{"formula": "Al2TaNbO8", "sg": "P2", "xc": "GGA-PBE", "formation energy [eV per atom]": -2.88}
{"formula": "cubic Li3SbTe4", "sg": "P-43m", "case": "P replacing Te (P_Te), site fraction 1/16", "xc": "GGA-PBE", "substitution energy [eV]": 1.89}
{"formula": "monoclinic ordered Zr0.5Hf0.5GeSi", "sg": "C2", "xc": "MS2", "density of states within about 0.4 eV of the Fermi level [states/eV per atom]": 0.327}
{"formula": "WC-type NbN", "case": "(11-20) surface, film thickness 7.4 Å", "xc": "GGA-PBE", "density of states within about 0.2 eV of the Fermi level [states/eV per atom]": 0.555}
{"formula": "alpha-MnTe", "sg": "P63/mmc", "xc": "GGA-PBE", "remark": "not the ground state", "density of states within about 0.4 eV of the Fermi level [states/eV per atom]": 0.760, "spin polarisation near the Fermi level [%]": -14.91, "largest spin moment on one atom [μB]": 3.803, "experimental value": "ordered moment = 4.62 μB (single crystal, for Mn, 2 K, single-crystal neutron diffraction)"}
{"formula": "monoclinic ordered Bi2S1.5Te1.5", "sg": "Cm", "case": "(010) surface, film thickness 6.3 Å", "xc": "GGA-PBEsol", "remark": "doubtful: the cell's symmetry or starting geometry may have kept it from a lower structure", "mean distance to the nearest neighbour [Å]": 2.720, "distance between the film's outermost nuclei [Å]": 7.430, "shortest distance between two atoms [Å]": 2.462}
{"formula": "B6P4SbAs", "sg": "C222", "xc": "GGA-PBEsol", "volume [Å³ per atom]": 12.8}
{"formula": "monoclinic PtCu6", "sg": "C2/m", "case": "(100) surface, film thickness 12.9 Å", "xc": "GGA-PBE", "work function [eV]": 4.60}
{"formula": "tetragonal CuSnP2", "sg": "I-42d", "xc": "DFT-LDA", "remark": "doubtful: it includes the strain energy of another functional's geometry", "formation energy [eV per atom]": -0.01}
{"formula": "orthorhombic HfSnO4", "sg": "Cmmm", "case": "(010) surface, film thickness 6.8 Å", "xc": "GGA-PBEsol", "ionization potential [eV]": 7.60}
{"formula": "monoclinic ordered Cd0.4Zn0.6S", "sg": "Cm", "xc": "GGA-PBE", "lattice constant a [Å]": 6.874, "lattice constant b [Å]": 3.969, "lattice constant c [Å]": 16.54}
{"formula": "SnSi4", "sg": "C2", "xc": "PET-OMAD-S (machine-learned potential)", "highest zone-centre vibration of the computed cell [cm⁻¹]": 481.9}